tetragonal TiRu5Al4 (P4/mmm), neutral Ru_Al (site 1 of 2), 40-atom supercell, referenced to the pure elements / r²SCAN+SOC (remark: doubtful: it includes the strain energy of another functional's geometry) / energy of formation 2.25 eV
tetragonal ScPt6Zn (P4/mmm), Ag_Zn, site fraction 1/4 / r2SCAN / DOS near E_F (about ±0.4 eV) 0.716 states/eV per atom
Y4ScAs5 (I4/m) / HSE06 / DOS near E_F (about ±0.4 eV) 0.070 states/eV per atom
tetragonal TaPt2 (I4/mmm), (001) facet, 16.8-Å-thick slab / HSEsol / theoretical band gap 0.00 eV
Ba3IrO6 (C2/m), (010) surface, 12.0 Å film / HSE06 (remark: not the ground state) / ionisation energy 4.81 eV
tetragonal CoNiCu (P4/nmm), (100) facet, 4.9-Å-thick slab / HSE06 / DOS near E_F (about ±0.2 eV) 0.313 states/eV per atom / degree of spin polarisation around E_F -16.71 % / maximum site-projected spin moment 2.149 Bohr magnetons
tetragonal Y2Pd2In (P4/mbm), (100) facet, 11.5-Å-thick slab / PBEsol / work function φ 3.28 eV
trigonal Fe2Ga3 (P-3m1) / r2SCAN / formation energy -0.10 eV/atom
TiNbO4 (Pmma), (100) surface, 7.8 Å film / r²SCAN+D3(BJ) / DOS near E_F (about ±0.2 eV) 0.172 states/eV per atom / degree of spin polarisation around E_F 99.63 % / maximum site-projected spin moment 0.471 Bohr magnetons
tetragonal V2Al3 (P4/m) / SevenNet-l3i5 (machine-learned potential) (remark: without LO-TO splitting) / highest phonon wavenumber at q = 0 (without LO–TO splitting) 346 cm^-1
tetragonal Co5Cu2Al7 (P4/mmm) / PBEsol / DOS near E_F (about ±0.4 eV) 0.421 states/eV per atom
tetragonal VPd12Ag3 (P4/mmm), neutral vanadium on the Ag site (site 1 of 2), simulation box of 32 atoms / r²SCAN+D3(BJ)-ATM (remark: doubtful: the cells may be in different spin or electronic states, so their differences needn't come from the stated change) / DOS near E_F (about ±0.4 eV) 0.980 states/eV per atom / total magnetic moment per cell 4.131 Bohr magnetons
monoclinic Ag2GeS3 (Cc), (010) facet, 12.1-Å-thick slab / rev-vdW-DF2 / theoretical band gap 1.02 eV [experiment: bulk Ag2GeS3 (Cmc21): band gap 1.98 eV (optical absorption edge)]
orthorhombic Ca3NbN3 (Cmcm), neutral V_Ca (4-fold site), simulation box of 28 atoms / r2SCAN (remark: doubtful: the moment doesn't fit the electron count, so bands are partly filled on this k-mesh) / total magnetic moment per cell 0.667 Bohr magnetons / maximum site-projected spin moment 0.079 Bohr magnetons
SrMg2Rh (R3m), (11-20) surface, 6.9 Å film / r2SCAN / theoretical band gap 0.00 eV
MgCd2Hg2Te5 (Imm2), (010) surface, 9.2 Å film / HSE06 / specific surface energy 0.21 J/m2